First-principles data

Calculations on γ-CuBr (+2% uniaxial strain along [111], other dimensions held) with PBE+D3(BJ) yield a lowest optical phonon frequency at Γ (imaginary shown as negative) of 140.0 1/cm.
With LDA, we obtain for Ge2 Sn1 Te3 in P3m1, no. 156 an elastic stiffness coefficient c33 of 51.43 GPa, an elastic stiffness coefficient c44 of 39.90 GPa, a polycrystalline Poisson's ratio ν (Hill average) of 0.207, a longitudinal sound velocity v_l (polycrystalline) of 3.588 km/s, a polycrystalline transverse sound velocity of 2.180 km/s and a θ_D from elastic constants of 237.1 K.
Calculations on Al3AsSb2 in Imm2 with GGA-PBEsol yield a bulk modulus K of 59 GPa.
With LDA, we obtain for hexagonal-diamond Ge in P63/mmc, no. 194 (-1.6% biaxial strain in the (10-10) plane) (remark: doubtful: the k-mesh, or the interpolation on it, may be too coarse) a lowest optical phonon frequency at Γ (imaginary shown as negative) of 42.25 1/cm.
Calculations on In2PAs in P3m1 (P3m1 order with 33% unlike pairs) with HSE06 (remark: doubtful: it includes the strain energy of another functional's geometry) yield a total energy with respect to the P3m1 configuration with 17% unlike-atom pairs of 0.127 meV/atom.
With SCAN, we obtain for FeIr6Pt in P4/mmm a magnetization M of 0.37 Bohr magnetons per atom.
Calculations on ordered Sr0.5Ba0.5ZrO3 in Pmm2, no. 25 with SevenNet-l3i5 (machine-learned potential) yield a lowest optical phonon frequency at Γ (imaginary shown as negative) of 52.02 1/cm.
With GGA-PBE, we obtain for ordered In0.5Ga0.5Te in I222, no. 23 (+2% uniaxial strain along [100]) an a of 7.125 Å, a lattice parameter b of 8.324 Å, a cell length c of 8.422 Å, a ρ_calc of 5.848 g/cm³, an average nearest-neighbor distance ⟨d_NN⟩ of 2.914 Å and a min. Ga–1NN distance of 2.694 Å.
In experiments on SiO2 (P3121), the C44 is 57.2 GPa (α-quartz, single crystal, 298 K), the Poisson's ratio is 0.08 (α-quartz, isotropic average), the longitudinal speed of sound is 6.05 km/s (α-quartz, 298 K), the transverse speed of sound is 3.94 km/s (α-quartz) and the Debye temperature is 567 K (from elastic constants, from Voigt-Reuss-Hill speeds of measured elastic constants). With PET-OMat-S (machine-learned potential), we obtain for alpha-quartz SiO2 in P3121, no. 152 an elastic stiffness coefficient c44 of 54.10 GPa, a polycrystalline Poisson's ratio ν (Hill average) of 0.095, a longitudinal sound velocity v_l (polycrystalline) of 6.183 km/s, a polycrystalline transverse sound velocity of 4.137 km/s and a θ_D from elastic constants of 568.1 K.
With GGA-PBE, we obtain for Cd1 Cu1 S2 in R3m, no. 160 (on the lattice of CdMnS2) an average nearest-neighbor distance ⟨d_NN⟩ of 2.431 Å and a ⟨d⟩ from the Cu site to its 4 NNs of 2.421 Å.
Calculations on ordered In0.25Ga0.75Se in P3m1, no. 156 with SevenNet-l3i5+D3(BJ) (machine-learned potential) (remark: without LO-TO splitting) yield a highest Γ-point phonon frequency of 279 1/cm.
With r²SCAN, we obtain for Ba6 Cr5 O15 in R32, no. 155 a maximum site-projected spin moment of 2.690 μB.